DFT results

PBEsol run on orthorhombic CaSnO3, substitutional iron on the tin site, site fraction 1/8 (remark: doubtful) finished: calculated widest gap near the Fermi level = 0.944 eV; vs experiment: undoped CaSnO3 (Pnma): band gap = 4.4 eV (powder, diffuse reflectance)